Calculated properties

With PBEsol on HSE06 bands + SOC, we obtain for AlTe in #166 a 300 K ab-plane hole mobility μ_h of 91.22 cm2/V·s, a hole mobility along the c axis at 300 K of 414.4 cm2/V·s, a mean mobility of holes parallel to the strained plane at 300 K of 91.22 cm2/V·s and a component of the hole mobility tensor normal to the strained plane at 300 K of 414.4 cm2/V·s.
Experiment gives Ti2Ga (P63/mmc) a formation enthalpy of -117 kJ/mol (powder, 298 K, direct synthesis calorimetry). Calculations on Ti2Ga in #194 with PBEsol yield a formation energy from the elements of -0.44 eV per atom.
With HSE06, we obtain for Zr3NiAgCuAl3 in #174 (remark: doubtful: it includes the strain energy of another functional's geometry) a formation energy from the elements of -0.49 eV per atom.
Calculations on CaC2-type BaO2 (+1.5% [001]/[110] shear strain) with DSH (remark: doubtful: differences from other cells or methods may come from unequal k-meshes, smearings or other settings) yield a calculated energy gap of 5.47 eV.
Calculations on Ca2CdWO6 in R3 with HSE06 yield a formation energy from the elements of -2.41 eV per atom.
Calculations on Ba2SH2 in #164 with PBEsol yield a low-frequency dielectric constant of 10.9.
Calculations on InGa3Te2S2 in P3m1 (at 3 GPa) with vdW-DF3-opt1 (remark: without LO-TO splitting) yield a top zone-centre optical mode of 310 cm-1.
Measurements on ZnSnAs2 (I-42d) find a formation enthalpy of -58.6 kJ/mol. Calculations on chalcopyrite ZnSnAs2 in I-42d with HSE06 yield a formation energy from the elements of -0.27 eV per atom.
Calculations on YCoSi2 in #63 with PBEsol+DMFT yield a maximum dynamically screened moment of a d shell in the paramagnetic state of 0.192 μ_B, a highest instantaneous on-site magnetic moment of the d electrons of 1.363 μ_B and a quasiparticle mass renormalisation of 1.257.
With PET-MAD-S 1.6 (machine-learned potential), we obtain for MgZn2O3 in #139 (ε_biax = +0.75% in the (001) plane) a total energy per atom referenced to zero strain of 0.891 meV/atom and an average in-plane stress (tensile positive) of 1.949 GPa.
With WC, we obtain for Mg5ZnO6 in #155 (ε_biax = +1% in the (0001) plane) an average volume per atom of 11.5 Å³ per atom.
With LDA (VWN), we obtain for Cu3Au-type NbIr3 an electronic DOS in a window of about ±0.4 eV centered on the Fermi energy of 0.438 states/eV per atom.
Calculations on Ta2Al3Pb in #69 with r2SCAN+SOC yield an average volume per atom of 22.1 Å³ per atom.
Calculations on ZrTe2 in R-3m (+1% biaxial strain in the (0001) plane) with rVV10 yield an average volume per atom of 32.8 Å³ per atom.
With WC, we obtain for RhIn in #166 an electronic DOS in a window of about ±0.4 eV centered on the Fermi energy of 0.505 states/eV per atom.
Calculations on Hg4Si3GeSe4 in #8 with PBEsol yield a formation energy from the elements of -0.03 eV per atom.